Computed values

ZnAl2Te4 (I-4) was studied in DFT-LDA, where its ΔE_f equals -0.42 eV/atom.
CuAlS₂ (copper aluminum sulfide) (#194) (+2.4% axial strain in the [11-20] direction) was studied in vdW-DF-C09, where its V/N equals 18.8 Å^3/atom. Measurements on unstrained CuAlS2 (I-42d) find a volume of 18.38 Å³/atom (diffraction).